HSE06 predicts that monoclinic Zn4SeS2Te (Cm) (+2.4% [100] uniaxial strain) (remark: without LO-TO splitting) has a highest zone-center phonon frequency of 286 cm⁻¹.

r²SCAN gives orthorhombic CdHg3STe3 (Amm2) (under biaxial strain of +1.6% in the (001) plane, other dimensions fixed) (remark: without LO-TO splitting) a highest zone-center phonon frequency of 200 cm⁻¹.

r²SCAN predicts that hexagonal AgF (P6_3/mmc) (remark: without LO-TO splitting) has a highest zone-center phonon frequency of 342 cm⁻¹.

GGA-PBEsol predicts that tetragonal YGe2TaO8 (I-4) (remark: without LO-TO splitting) has a highest zone-center phonon frequency of 774 cm⁻¹.

GGA-PBEsol gives Zn4SSe2Te (R3m) (remark: without LO-TO splitting) a highest zone-center phonon frequency of 314 cm⁻¹.

HSE06 gives cubic PtAg3 (Pm-3m) (remark: without LO-TO splitting) a highest zone-center phonon frequency of 173 cm⁻¹.

r²SCAN predicts that tetragonal Si5C3Ge2 (I-4m2) (-1.6% isotropic strain within the (001) plane) (remark: without LO-TO splitting) has a highest zone-center phonon frequency of 747 cm⁻¹.

MACE-MPA-0 (machine-learned potential) gives hexagonal Rb3P (P6_3/mmc) (remark: without LO-TO splitting) a highest zone-center phonon frequency of 139 cm⁻¹.

GGA-PBEsol gives orthorhombic Cu2SnTe3 (Imm2) (+3% isotropic strain within the (010) plane) (remark: without LO-TO splitting) a highest zone-center phonon frequency of 176 cm⁻¹.

r²SCAN gives NaAuPbSe2 (P2/c) (remark: without LO-TO splitting) a highest zone-center phonon frequency of 237 cm⁻¹.

GAM predicts that rhombohedral Ga3AlAs3Sb (R3m) (remark: without LO-TO splitting) has a highest zone-center phonon frequency of 314 cm⁻¹.

GGA-PBEsol predicts that trigonal BaVAsO6 (P312) (remark: without LO-TO splitting) has a highest zone-center phonon frequency of 714 cm⁻¹.

GGA-PBEsol predicts that wurtzite AlN (P6_3mc) (-0.75% isotropic strain within the (11-20) plane) (remark: without LO-TO splitting) has a highest zone-center phonon frequency of 724 cm⁻¹. In experiments on AlN (F-43m), the highest zone-centre phonon is 646 cm⁻¹ (film, infrared spectroscopic ellipsometry).

GGA-PBEsol gives ZrNbC (P-62m) (remark: without LO-TO splitting) a highest zone-center phonon frequency of 436 cm⁻¹.

GGA-PBEsol gives rhombohedral InGaPSb (R3m) (+3.6% [0001] uniaxial strain) (remark: without LO-TO splitting) a highest zone-center phonon frequency of 303 cm⁻¹.

r²SCAN predicts that orthorhombic Ca2RhAgGa (Imm2) (remark: without LO-TO splitting) has a highest zone-center phonon frequency of 233 cm⁻¹.